First-principles data

Experiment gives GaTe (C2/m) a band gap of 1.66 eV (monoclinic layered, photoluminescence). We ran PBE+D3 on monoclinic gallium(II) telluride [No. 12] and found that its calculated E_gap is 0.76 eV.
We ran rev-vdW-DF2 on a 2D sheet of SnSb2Te4 [No. 166] (2-layer-thick film) and found that its calculated E_gap is 0.35 eV.
Measurements on bulk SiO2 (quartz, P3121) find a band gap of 9.0 eV (approximate). When the (110) facet of SiO2 (silicon dioxide) [No. 20] (4.3 Å thick) is calculated with PBE0@PBE, the calculated E_gap is 8.26 eV.
We ran DFT-r2SCAN on the (100) surface of Al3Sn [I4/mmm] (10.6 Å film) and found that its calculated E_gap is 0.00 eV.
When a 2D sheet of AlCl3 (aluminium chloride) [No. 12] (3-layer-thick film) is calculated with r2SCAN+D4, the calculated E_gap is 5.99 eV.
We ran HSE06@PBE on MoSTe [No. 160] and found that its calculated E_gap is 0.88 eV.
We ran DFT (LDA) on the (100) surface of AlSnN2Br [I-4m2] (5.5 Å film) and found that its calculated E_gap is 0.00 eV.
When KYF4 (potassium yttrium tetrafluoride) [No. 166] is calculated with HSE06@PBE, the calculated E_gap is 9.45 eV.
We ran HSEsol on the (100) surface of Ga3PAsSb [Imm2] (4.0 Å film) and found that its calculated E_gap is 1.63 eV.
When SnPb2Si3Ge6 (10-10) [No. 157] (12.4 Å thick) is calculated with DFT-PBEsol, the calculated E_gap is 0.00 eV.
We ran DFT-PBEsol on the (10-10) surface of BaSr2O3 [P-3m1] (9.6 Å film) and found that its calculated E_gap is 0.56 eV.
When a 2D sheet of lead tin bromide (PbSnBr4) [No. 12] (2-layer-thick film) is calculated with DFT (LDA), the calculated E_gap is 2.04 eV.
When LaY3Ta2Nb2O16 [No. 5] is calculated with DFT-HSE06, the calculated E_gap is 5.31 eV.
As measured, bulk MgSiO3 (enstatite, Pbca) has a band gap of 8.8 eV (300 K, normal-incidence specular reflectance). We ran DFT-r2SCAN on magnesium metasilicate ilmenite (11-20) (7.1 Å thick) and found that its calculated E_gap is 4.34 eV.
When ordered W0.5Mo0.5 (001) [No. 74] (13.3 Å thick) is calculated with DFT-r2SCAN, the calculated E_gap is 0.00 eV.
When a 2D sheet of Bi2SSeTe [No. 160] (1-layer-thick film) is calculated with HSE06@PBE, the calculated E_gap is 1.52 eV.